| Formula | Space group | Case | Functional | Remark | Highest Γ-point phonon frequency [1/cm] | experimental value |
|---|---|---|---|---|---|---|
| Ge₃C | P4̄m2, No. 115 | - | revPBE | without LO-TO splitting | 534 | - |
| rutile stannic oxide | P4₂/mnm, No. 136 | started as rutile | PBEsol | without LO-TO splitting | 733 | highest zone-centre phonon 779.2 cm⁻¹ (rutile, powder, Raman) |
| antifluorite rubidium telluride | - | - | PET-OMAD-S (machine-learned potential) | without LO-TO splitting | 83 | - |
| GaRu₂Ta₃ | P4/mmm, No. 123 | - | r²SCAN | without LO-TO splitting | 220 | - |
| AlB2-type TiB2 | P6/mmm | - | PBEsol | without LO-TO splitting | 901 | - |
| omega-titanium | - | at 12 GPa | PBEsol | without LO-TO splitting | 243 | - |
| cubic FeVSb | - | at 6 GPa | PBEsol | without LO-TO splitting | 300 | - |
| Heusler Pd₂LiGe | Fm3̄m, No. 225 | - | PBEsol | without LO-TO splitting | 405 | - |